DFT results

Ag2MnF5 (C2/c) | PBE+U | magnetic moment per atom: 0.00 Bohr magnetons per atom
LiMgNiF6 (P-31c) | PBE+U | magnetic moment per atom: 0.33 Bohr magnetons per atom
MnAuFeO4 (Pnma) | r2SCAN | magnetic moment per atom: 1.14 Bohr magnetons per atom
FeBi2SnO6 (Cm) | PBE (remark: not the ground state) | magnetic moment per atom: 0.40 Bohr magnetons per atom
L10 NiFe, +1% biaxial strain in (001), no Poisson relaxation | r2SCAN | magnetic moment per atom: 1.77 Bohr magnetons per atom; vs experiment: unstrained Fe0.5Ni0.5 (alloy, Fm-3m): saturation moment per atom 1.69 μB (experimental value quoted from Swartzendruber et al.)
MoSn2Se6 (C2/m), lattice parameters set to MoSn2S6 values | HSE06 | magnetic moment per atom: 0.18 Bohr magnetons per atom
Pd2NiF6 (Cmce) | PBE+U | magnetic moment per atom: 0.22 Bohr magnetons per atom
SrFeCO2 (P4/mmm), antiferromagnetic order between adjacent (100) planes | HSE06 | magnetic moment per atom: 0.00 Bohr magnetons per atom